Calculated properties

PBEsol predicts that TiSi₃O₈ [P3m1, No. 156] (+2.4% uniaxial strain along [1-100], other dimensions held) (remark: doubtful) has an energy difference ΔE with respect to the unstrained lattice of 5.644 meV/atom.
r²SCAN gives D019 V₃Sn (at 8 GPa) an atomic volume of 14.7 Å^3/atom. Experimentally, V3Sn (P63/mmc) at ambient pressure has a volume of 15.99 Å³/atom (diffraction).
GFN1-xTB (tight binding) gives 2H-SiC [P63mc] (+1% uniaxial strain along [0001]) an atomic volume of 11.4 Å^3/atom. Experimentally, unstrained SiC (P63mc) has a volume of 10.34 Å³/atom (diffraction).
PBEsol predicts that Ba₂S₃ [I4₁md, No. 109] (+4.5% uniaxial strain along [001]) has an orientationally averaged effective hole mass (harmonic average) of 1.339 m_0, an energy difference ΔE with respect to the unstrained lattice of 8.817 meV/atom and a σ (uniaxial, tension positive) of 2.202 GPa.
PBE predicts that Pb3ZrTi2O9 [P4mm] (-2% biaxial strain in the (001) plane) has a calculated minimum direct band gap of 2.351 eV.
PET-OMAD-S (machine-learned potential) predicts that SnSi₃C₂Ge₂ [P3m1, No. 156] has an atomic volume of 16.7 Å^3/atom.
PBEsol gives TiO₂ [Fd3̄m, No. 227] (remark: doubtful) an orientationally averaged effective hole mass (harmonic average) of 1.283 m_0. In the lab, TiO2 (anatase, I41/amd) shows a hole mass of 0.8 m_e.
PET-OMat-S (machine-learned potential) gives IrPtCu [P3m1, No. 156] (remark: without LO-TO splitting) a highest Γ-point phonon frequency of 234 1/cm.
PBE gives NaLiGa₂Se₄ [C222₁, No. 20] (+1.5% uniaxial strain along [010], other dimensions held) a calculated minimum direct band gap of 1.967 eV.
PBE gives ScGa₂AlO₆ [Cm, No. 8] (at 10 GPa) a d_max from Ga to its first coordination shell of 1.997 angstrom and a (V − V_0)/V_0 of -6.263 %.
LDA gives BiAlO₃ [R3̄c, No. 167] an E_form of -2.42 eV atom⁻¹.
PBEsol predicts that Ca₃La₃Sn₂ [Pmmm, No. 47] has an E_form of -0.44 eV atom⁻¹.
revPBE gives Hf2Au [I4/mmm] (+3% biaxial strain in the (001) plane) an atomic volume of 21.2 Å^3/atom. Experiment gives unstrained Hf2Au (I4/mmm) a volume of 20.19 Å³/atom (diffraction).
r²SCAN gives NbV₃O₈ [Cmmm, No. 65] (remark: doubtful: it includes the strain energy of another functional's geometry) an E_form of -2.69 eV atom⁻¹.
PBE predicts that PtNi₃Si₄ [P2₁, No. 4] (+1.5% uniaxial strain along [001]) (remark: doubtful) has an energy difference ΔE with respect to the unstrained lattice of 1.053 meV/atom.
MACE-MPA-0 (machine-learned potential) gives Cd₆S₂Se₃Te [P31m, No. 157] (+1.2% uniaxial strain along [0001]) an atomic volume of 29.9 Å^3/atom.